{"formula": "ScTeBr", "sg": "Pmmn", "xc": "rev-vdW-DF2", "magnetic moment per atom [μ_B/atom]": 0.00}
{"formula": "Ca2PtInGaAs3", "sg": "P3m1", "case": "(10-11) surface", "xc": "r2SCAN+rVV10", "surface energy σ [J m⁻²]": 0.88}
{"formula": "MgGeTeO₆", "sg": "P312", "xc": "r2SCAN", "theoretical band gap [eV]": 1.35}
{"formula": "LaIrSi₃", "sg": "I4mm", "xc": "r2SCAN", "shear modulus of elasticity [GPa]": 73, "Young's modulus (Y) [GPa]": 184}
{"formula": "BaLu₂MnO₅ (011) surface", "sg": "Pnma", "xc": "r2SCAN+U", "E_vac − E_VBM [eV]": 2.87}
{"formula": "Ca₃IrO₆", "sg": "R3̄", "xc": "r2SCAN", "bulk elastic modulus [GPa]": 115}
{"formula": "alpha-RuP₄", "xc": "G0W0 from r2SCAN, with spin-orbit coupling where it matters, at 300 K", "G0W0 hole density-of-states effective mass [mₑ]": 2.35}
{"formula": "CuGe₂P₃", "sg": "Cc", "xc": "r2SCAN+rVV10", "bulk elastic modulus [GPa]": 93, "measured": "CuGe2P3 (alloy, F-43m): bulk modulus = 86.7 GPa"}